Computed values

compound  symmetry  system  experiment  theory  result
pyrochlore bismuth stannate  -  -2% [110] uniaxial strain  -  LDA  computed smallest direct gap 2.837 eV
orthorhombic silver antimony sulfide  No. 62  +0.5% (010) biaxial strain  unstrained AgSbS2 (miargyrite, monoclinic, Cc): band gap 1.72 eV (powder, diffuse reflectance spectroscopy)  r²SCAN  computed smallest direct gap 1.484 eV
SrAg2S2  P-3m1  -  -  r²SCAN50  computed smallest direct gap 4.432 eV
tetragonal CaAgTeF  No. 129  +1% [001] uniaxial strain  -  DD-r²SCANH  computed smallest direct gap 2.531 eV
triclinic C16H11IO  No. 1  at a pressure of 2 GPa  -  HSE06+D3(BJ)  computed smallest direct gap 2.642 eV; hole mass (harmonic mean over directions) 2.000 m_e
orthorhombic Mg2Zn2SSe2Te  No. 38  -  -  LDA  computed smallest direct gap 0.779 eV
triclinic Ag4SiGeS6  No. 1  -1% [100] uniaxial strain  -  HSE06  computed smallest direct gap 2.074 eV
orthorhombic Y3NbO7  No. 63  +0.8% (001) biaxial strain  -  GGA-PBEsol  computed smallest direct gap 3.027 eV
C6H8O2  C2/c  at 4 GPa  -  TASK  computed smallest direct gap 3.061 eV
tetragonal KCdPS4  No. 82  -  -  evGW0@r²SCAN  computed smallest direct gap 5.179 eV
monoclinic Ca5BiPO2  No. 8  -  -  HSE06  computed smallest direct gap 2.088 eV; median energy of the optical transitions 4.435 eV
monoclinic CAsF5N2OSe2  No. 14  in the CAsF5N2OS2 lattice  -  HISS  computed smallest direct gap 3.507 eV
monoclinic ZrPtS4  No. 10  -0.5% [001] uniaxial strain  -  TASK  computed smallest direct gap 1.373 eV
tetragonal BeZn3Se4  No. 121  -  -  WC  computed smallest direct gap 1.806 eV
C3S8  P-1  -  -  rVV10  computed smallest direct gap 1.451 eV
orthorhombic carbon disulfide  No. 60  at a pressure of 1 GPa  -  r²SCAN+D3(BJ)  computed smallest direct gap 2.929 eV